orthorhombic Ga3P2N in Cmc21, orthorhombic
functional: DFT-r2SCAN
E_mix (ref. GaN and GaP, both P63mc): 103.8 meV atom⁻¹

tetragonal Sn2CuO3 in P4/nmm, tetragonal, free-standing 2D crystal, layer count 1
functional: DFT (LDA)
cleaving energy: 0.51 J m-2

Zr2CN in R-3m, (11-20) surface, 4.9 Å film
functional: DFT-PBEsol
γ_surf: 3.36 J m-2

lithium zinc phosphide (LiZnP), slab cut parallel to the (110) plane, thickness t ≈ 14 Å
functional: DFT-PBE
electron affinity: 2.99 eV

GaAlAsSb in P3m1, (11-20) surface, 4.2 Å film
functional: LAK
computed minimum direct band gap: 1.903 eV

In2SeS in P-3m1
functional: PBE0
computed minimum direct band gap: 2.003 eV

rhombohedral CdAl2SO3 in R-3m, rhombohedral
functional: DFT-PBEsol
computed maximum gap around the Fermi energy: 1.611 eV
computed energy separation between the highest filled and lowest empty states: 1.611 eV

monoclinic Pb3ZrTi2O9 in Cm, monoclinic, F_O center (site 3 of 6), on 1 of 18 sublattice sites
functional: DFT-r2SCAN
computed maximum gap around the Fermi energy: 2.676 eV
computed energy separation between the highest filled and lowest empty states: 0.000 eV

tetragonal MgCdSe2 in I-42d, tetragonal, Bi_Se center, on 1 of 16 sublattice sites
functional: PBE0
remark: doubtful
computed maximum gap around the Fermi energy: 1.106 eV
total spin magnetic moment of the cell: 1 μB
largest on-site spin moment: 0.341 μB

trigonal InGa2PAs2 in P3m1, trigonal, (11-20) facet, 6.1 Å slab
functional: PW91
electron affinity: 4.75 eV

rhombohedral ScAlIn2O6 in R3, rhombohedral, Sn_Al center, on 1 of 4 sublattice sites
functional: DFT-PBEsol
unit-cell parameter a: 5.350 angstrom
unit cell dimension c: 14.14 angstrom
⟨d⟩ from the doped site to its 6 NNs: 2.096 angstrom
change in average atomic volume: 3.397 %

tetragonal Cs2Na2PBr in P4mm, tetragonal, Pb_Na center, dopant: Pb, 25%
functional: DFT-HSE06
remark: doubtful
computed maximum gap around the Fermi energy: 0.692 eV

rhombohedral V2CSi in R-3m, rhombohedral, (11-20) facet, 5.7 Å slab
functional: DFT-PBEsol
DOS near EF (about ±0.2 eV): 0.836 states/eV per atom

rhombohedral Al4GaAs3Sb2 in R3m, rhombohedral
functional: MACE-MPA-0 (machine-learned potential)
elastic tensor component C44: 24.43 GPa
highest zone-center phonon frequency of the computed cell: 338.3 1/cm
E_mix (ref. Ga5As3Sb2 and Al5As3Sb2, both R3m): 9.497 meV atom⁻¹

InGaS2 in P-6m2, neutral In vacancy, 32-atom cell, from the pure elements
functional: PBE+D3(BJ)
remark: doubtful
defect formation enthalpy ΔHf: 2.88 eV

monoclinic TaNbAl6 in C2/m, monoclinic, (010) facet, 7.7 Å slab
functional: DFT-PBE
DOS near EF (about ±0.2 eV): 0.587 states/eV per atom

tetragonal KZnBi in P4/nmm, tetragonal, (100) facet, 7.1 Å slab
functional: MACE-MPA-0 (machine-learned potential)
γ_surf: 0.26 J m-2

In in I4/mmm, (101) surface, 8.3 Å film
functional: DFT-PBE
γ_surf: 0.29 J m-2
experiment: In (I4/mmm): mean surface energy = 0.674 J/m² (high temperature, near melting point)

gamma-InSe in R3m, neutral Se vacancy (site 2 of 2), 28-atom cell, Se-rich
functional: SevenNet-l3i5+D3(BJ) (machine-learned potential)
defect formation enthalpy ΔHf: 2.01 eV

orthorhombic Cu2InAl3 in Fmm2, orthorhombic, (110) facet, 8.8 Å slab
functional: DFT-PBE
mean nearest-neighbour (NN) spacing: 2.549 angstrom
slab thickness between the outermost nuclei: 7.268 angstrom
minimum atomic pair distance r_min: 2.464 angstrom

tetragonal HfZrGeSiO8 in I-4, tetragonal
functional: DFT-PBEsol
electron effective mass m*: 1.47 m_e

cubic VPtSi in F-43m, cubic
functional: PET-OMat-S (machine-learned potential)
average volume per atom: 16.5 Å^3/atom

zinc blende tin carbide
functional: DFT-r2SCAN
remark: doubtful: it includes the strain energy of another functional's geometry
formation energy per atom: 0.69 eV atom⁻¹

orthorhombic titanium dioxide (TiO2) in Pnma, orthorhombic
functional: MACE-MPA-0 (machine-learned potential)
remark: doubtful
average volume per atom: 17.3 Å^3/atom
experiment: TiO2 (P42/mnm): volume = 10.38 Å³/atom (diffraction)

α-SnS in Pnma
functional: rVV10
formation energy per atom: -0.62 eV atom⁻¹
experiment: formation enthalpy = -100 kJ/mol, or -0.5182 eV/atom (298 K)

LiCo3Fe3Si3Ge in R3m
functional: PET-OMat-S (machine-learned potential)
average volume per atom: 11.8 Å^3/atom

monoclinic Y3Sc4N7 in C2/m, monoclinic, O_N center (next to 3 Sc and 3 Y), dopant: O, 14.3%
functional: DFT-r2SCAN
unit-cell parameter a: 14.43 angstrom
cell parameter along the b axis: 3.294 angstrom
unit cell dimension c: 8.094 angstrom
⟨d⟩ from the doped site to its 6 NNs: 2.377 angstrom
change in average atomic volume: -0.927 %

rhombohedral SnGeSSe in R3m, rhombohedral
functional: DFT-r2SCAN
unit-cell parameter a: 3.980 angstrom
unit cell dimension c: 21.57 angstrom

orthorhombic gallium(III) sulfide (Ga2S3) in Imm2, orthorhombic, (100) facet, 12.6 Å slab
functional: DFT-PBE
remark: doubtful: it includes the strain energy of another functional's geometry
γ_surf: 0.31 J m-2

MoP in P3m1, neutral P interstitial, 36-atom cell
functional: DFT-PBEsol
DOS near EF (about ±0.4 eV): 0.408 states/eV per atom

hexagonal LiMgCo12P8 in P-6m2, hexagonal
functional: PET-OMat-S (machine-learned potential)
formation energy per atom: -0.66 eV atom⁻¹

cubic Ti3AlN4 in P-43m, cubic
functional: DFT-PBEsol
ρ: 4.079 g/cm³
mean nearest-neighbour (NN) spacing: 1.935 angstrom
unit-cell parameter a: 4.518 angstrom
Ti–neighbour distance averaged over the 4 closest atoms: 1.972 angstrom